DFT results

crystal & space group & method & remark & result & experiment \\
\hline
LiSc2OsO6 & P21/c & PBEsol & - & largest spin moment on one atom 1.957 μB & - \\
cubic zirconia & Fm-3m & r2SCAN & without LO-TO splitting & highest zone-center phonon 575 cm-1 & ZrO2 (monoclinic, P21/c): highest zone-centre phonon = 753 cm⁻¹ (powder, Raman spectroscopy) \\
CoFe & C2/m & LDA & doubtful: it includes the strain energy of another functional's geometry & formation energy -0.03 eV/atom & - \\
TiNi3Si2 & C2/m & PET-OMat-S (machine-learned potential) & - & bulk modulus 172 GPa & - \\